How well do first-principles methods describe CaSb2 (P21/m)?

Debye temperature: measured: 231 K (single crystal, calorimetric, T³ term of the heat capacity); 221.5 K (monoclinic CaSb2 type, ceramic, calorimetric, relaxation calorimetry); 231.3 K (monoclinic, single crystal, calorimetric, specific heat) | calculated: r2SCAN+rVV10 218 K
Bulk modulus: measured: 34.7 GPa (powder, synchrotron X-ray diffraction in a diamond anvil cell) | calculated: r2SCAN+rVV10 37.7 GPa
Band gap: measured: 0 eV (a metal, no gap) | calculated: PBEsol 0.00 eV; r²SCAN 0.00 eV; r2SCAN+rVV10 0.00 eV; MS0 0.00 eV; HSE06 0.00 eV; vdW-DF-cx 0.00 eV; LDA 0.00 eV; PBE+D3 0.00 eV; AM05 0.00 eV; PBE+D3(BJ) 0.00 eV; PBE 0.00 eV; r2SCAN-L 0.00 eV
Electron-phonon coupling: measured: 0.458 (monoclinic, single crystal, by McMillan's formula, specific heat and Tc) | calculated: PBEsol + SOC 0.45; r²SCAN 0.57; linear response in PBEsol 0.51
Superconducting temperature: measured: 1.52 K (by heat capacity, on a single crystal) | calculated: r2SCAN, by McMillan's formula 1.2 K; r2SCAN, by Allen and Dynes formula 1.2 K; PBEsol + SOC, by McMillan's formula 0.41 K; PBEsol + SOC, by Allen and Dynes formula 0.41 K; isotropic Eliashberg theory in PBEsol 0.7 K; anisotropic Eliashberg theory in PBEsol 1.8 K; PBEsol + SOC 0.35 K; r²SCAN 1.1 K